3R-WS2 in R3m
functional: optB88-vdW
computed smallest direct gap: 1.924 eV
experimental value: smallest direct gap = 2.06 eV (3R, 77 K, A exciton transition energy, exciton binding not added)

Ba4 Na1 O1 Sb3 in I4/mcm
functional: r2SCAN
computed smallest direct gap: 1.216 eV

PbSiS4 in I-4
functional: GLLB-SC
computed smallest direct gap: 1.970 eV

Sn2Ge2SeTe3 in Pm
functional: PBE0@PBE
computed smallest direct gap: 1.503 eV

Bi1 Cd1 Cl1 O2 in P2₁/m, +1% [001] uniaxial strain
functional: HSE06@PBE
computed smallest direct gap: 4.151 eV

BaPbO2 in Pma2, +3% uniaxial strain along [100]
functional: LDA
computed smallest direct gap: 1.529 eV

O6 Pb1 Sr2 Zr1 in Fm3̄m, at 7.5 GPa
functional: HSE06@PBE
computed smallest direct gap: 5.029 eV

rutile-type silicon(IV) oxide
functional: HSEsol
computed smallest direct gap: 7.166 eV
experimental value: optical gap = 8.75 eV (single crystal, 290 K, optical absorption threshold)

Ge4 Si1 in Imma
functional: PBE0
computed smallest direct gap: 1.479 eV
experimental value: Si0.2Ge0.8 (hexagonal (lonsdaleite, 2H) random alloy, P63/mmc): band gap = 0.57 eV (nanostructure, 4 K, photoluminescence)

trigonal GST147
functional: PBE0@PBE
remark: doubtful: the step to a band edge, which was taken from another method's bands, may not hold here
computed smallest direct gap: 0.738 eV

rock-salt PbSe in Fm-3m, at 1 GPa
functional: GW (G0W0@PBE)
computed smallest direct gap: 0.669 eV
experimental value: PbSe (rocksalt, Fm-3m) at ambient pressure: smallest direct gap = 0.29 eV (300 K, direct)

C3 Si1 in R3m, +1.5% equibiaxial strain in (0001), other strain components zero
functional: PBE0@PBE
computed smallest direct gap: 4.924 eV

As2Se5 in Fdd2, on the lattice of P2Se5
functional: rev-vdW-DF2
computed smallest direct gap: 0.619 eV

Ge1 Si1 Sn2 in P3m1
functional: LAK
remark: doubtful: the gap is so narrow that the bands may be crossed or inverted
computed smallest direct gap: 0.076 eV

altaite (lead monotelluride)
functional: GW (G0W0@PBE)
computed smallest direct gap: 1.067 eV
experimental value: smallest direct gap = 0.32 eV (rocksalt, 300 K)

BaTiO₃ (barium metatitanate) in Pm3̄m, same cell size and shape as PbTiO₃
functional: HSE06
computed smallest direct gap: 3.355 eV
experimental value: unstrained BaTiO3 (Pm-3m): band gap = 3.41 eV (thermal gap from high-temperature equilibrium conductivity (above 600 C), conductivity minimum vs PO2)

Ge2SSe3 in C2
functional: HSE06@PBE
computed smallest direct gap: 2.703 eV

InAl3B2N6 in P3m1
functional: HSE06@PBE
computed smallest direct gap: 2.118 eV

Bi2 Mg1 O6 Sn1 in P4/mmm
functional: HSE06@PBE
computed smallest direct gap: 2.554 eV

As2SeS2, sheet
functional: HSE06
computed smallest direct gap: 3.166 eV

Hf1 O6 Sn1 Sr2 in P4/m, +1% (001) biaxial strain
functional: HSE06@PBE
computed smallest direct gap: 5.605 eV

In4Al4P4Sb3As in R3m, -1% biaxial strain in the (0001) plane
functional: HSE06@PBE
computed smallest direct gap: 0.826 eV

WMoS3Se in P3m1, +0.5% biaxial strain in the (0001) plane
functional: HSE06@PBE
computed smallest direct gap: 2.199 eV

Al1 As1 In2 P2 in P3m1, at 3 GPa
functional: HSE06@PBE
computed smallest direct gap: 1.565 eV